First-principles data

RuRh5Al6 intermetallic [Immm, #71], (0 0 1) facet, 6.3 Å film | HSE03 (remark: doubtful) | D(E) averaged from about 0.2 eV below to about 0.2 eV above EF: 0.292 states/eV per atom
HfSb (hafnium antimonide) [P2_13, #198], Zr substitutional on Hf (Zr_Hf), 1 in 16 | r²SCAN | lattice parameter along the a axis: 5.615 angstrom | average nearest-neighbor distance at the 13-coordinate dopant site: 3.218 angstrom | relative change in volume per atom: 0.217 %
LaZnHfAs3 (lanthanum zinc hafnium arsenide) [P2_1/m, #11], neutral antisite As on the Zn sublattice (As_Zn), 24-atom cell, from the pure elements | PBEsol | defect formation energy: 1.79 eV
Ti2NbGe6 (titanium niobium germanide) [C222, #21], (0 0 1) facet, 13.5 Å film | vdW-DF2 (remark: doubtful: it includes the strain energy of another functional's geometry) | specific surface energy: 1.02 J/m2
Li3Ba2TaN4 (lithium barium tantalum nitride) [C2/c, #15], (0 0 1) facet, 9.6 Å film | GW (G0W0@PBEsol) | calculated direct band gap: 2.249 eV
(0 1 0)-oriented GeSeSnTe surface [Cc, #9], 4.2 Å film | HSE06 (remark: doubtful: it includes the strain energy of another functional's geometry) | specific surface energy: 0.13 J/m2
Ag4Al3 [Fmmm] | EAM (force field) | average volume per atom: 17.5 Å³ per atom
potassium hexachlorocadmate [R-3c, #167] | r²SCAN | lattice parameter along the a axis: 12.11 angstrom | cell parameter along the c axis: 14.93 angstrom; vs lab value: a = 12.092, c = 14.809 Å (diffraction)
K4HfTi3S8 (potassium hafnium titanium sulfide) [R-3m, #166] | PET-MAD-S 1.6 (machine-learned potential) | E_form: -1.64 eV per atom
Mo6Ag intermetallic [Fmmm, #69] | r2SCAN+SOC | D(E) averaged from about 0.2 eV below to about 0.2 eV above EF: 0.579 states/eV per atom
VIr7 [Fm-3m], neutral Ir vacancy (next to 12 Ir), 32-atom cell | PBEsol | D(E) averaged from about 0.4 eV below to about 0.4 eV above EF: 0.806 states/eV per atom
L12 Pt3Ag [Pm-3m], (311) surface, 5.9 Å film | r²SCAN | mean nearest-neighbor separation: 2.682 angstrom | slab thickness d between the centres of the outermost atoms: 4.893 angstrom | smallest interatomic separation: 2.603 angstrom
BaAu2Si (barium gold silicide) [I4_1/amd, #141], (1 1 0) facet, 3.8 Å film | LDA | conduction band minimum below the vacuum level: 3.60 eV
Zr2VSi2 (zirconium vanadium silicide) [P4/mbm, #127], (1 0 0) facet, 13.3 Å film | SOGGA | calculated VBM–CBM gap: 0.00 eV
RbBi2Br7 (rubidium bismuth bromide) [P-1, #2], (1 0 0) facet, 14.7 Å film | vdW-DF3-opt1 (remark: doubtful: it includes the strain energy of another functional's geometry) | specific surface energy: 0.28 J/m2
plutonium ditelluride [P4/nmm, #129], neutral vacancy on the Te sublattice (V_Te) (5-fold site), 24-atom cell | PBEsol | mean outward relaxation of the nearest neighbours around the defect: 0.127 angstrom | maximum atomic displacement in the host lattice: 0.139 angstrom